First-principles data

W₄TaMo₃ (Pm, No. 6)
functional: PET-OMat-S (machine-learned potential)
G_VRH: 90.96 GPa
isotropic Young's modulus in the Voigt–Reuss–Hill (VRH) scheme: 244.2 GPa
highest zone-center phonon frequency of the computed cell: 251.0 cm⁻¹
mixing enthalpy with respect to Ama2 WMo and Ama2 WTa: -10.48 meV atom⁻¹
Poisson's ratio (Hill): 0.342
speed of sound (longitudinal, polycrystalline): 5.008 km/s

CdAlCrS₄ (Imma, No. 74)
functional: WC
CBM effective mass: 0.37 m0

In₃PAsSb (Imm2, No. 44), (100) facet, slab thickness = 8.7 Å
functional: PBEsol
ionisation energy: 4.70 eV

InGa₂P₂Sb (P3m1, No. 156)
functional: revPBE
electronic density of states near the Fermi level (within about 0.2 eV): 0.141 states/eV per atom

HfSiO₄ (Cmmm, No. 65), (010) facet, slab thickness = 6.6 Å
functional: PBE
surface energy σ: 0.93 J/m^2

In2Ga4P3Sb3 (Pmm2)
functional: r2SCAN+SOC
electronic density of states near the Fermi level (within about 0.4 eV): 0.028 states/eV per atom

MgZn2-type ZrRe₂, neutral missing Re atom (VRe) (site 2 of 2), Zr-rich environment, 36 atoms per supercell
functional: PBE
defect formation energy: 2.57 eV

NiO, thin film exposing the (001) face, film thickness ~8 Å
functional: WC
remark: not the ground state
electronic density of states near the Fermi level (within about 0.2 eV): 1.018 states/eV per atom
spin polarisation near the Fermi level: -26.05 %
maximum spin magnetic moment on a single atom: 1.182 μ_B

PbGeSSe (Pmn2₁, No. 31), (100) facet, slab thickness = 8.0 Å
functional: LDA
E_vac − E_CBM: 4.04 eV

MoP (P6̄m2, No. 187)
functional: MACE-MPA-0 (machine-learned potential)
volume: 14.2 A^3/atom
experiment: volume = 14.35 Å³/atom (diffraction)

AlGa₃As₂P₂ (Cmm2, No. 35)
functional: PBEsol
remark: doubtful
static dielectric constant κ: 13.2

Ti3MoN2 (Imm2), (100) surface, 4.2 Å film
functional: PBEsol
work function: 3.38 eV

YIn₃, thin film exposing the (111) face, thickness of about 11 Å, with substitution of the outermost In by Pd
functional: PBE
work function: 3.33 eV

KRbSn₂O₃ (R3̄m, No. 166)
functional: MACE-MPA-0 (machine-learned potential)
elastic stiffness constant C44: 9.78 GPa
highest zone-center phonon frequency of the computed cell: 590.4 cm⁻¹
Poisson's ratio (Hill): 0.195
speed of sound (longitudinal, polycrystalline): 3.269 km/s
transverse acoustic velocity v_T in polycrystalline form: 2.012 km/s
Debye characteristic temperature from elastic data: 227.5 K

Au (Fm3̄m, No. 225), (111) facet, slab thickness = 11.8 Å
functional: WC
surface energy σ: 0.97 J/m^2
experiment: Au (Fm-3m): mean surface energy = 1.4 J/m² (solid-vapor)

Ti₄MoN₅ (C2/m, No. 12), S atom occupying a N lattice site (SN) (next to 2 Mo and 4 Ti), 1 in every 15 substituted
functional: PBEsol
a: 10.04 Å
cell parameter along the b axis: 3.011 Å
cell length c: 7.447 Å
doped-site bond distance d_avg, averaged over the 6 nearest neighbours: 2.366 Å
volumetric strain based on volume per atom: 3.869 %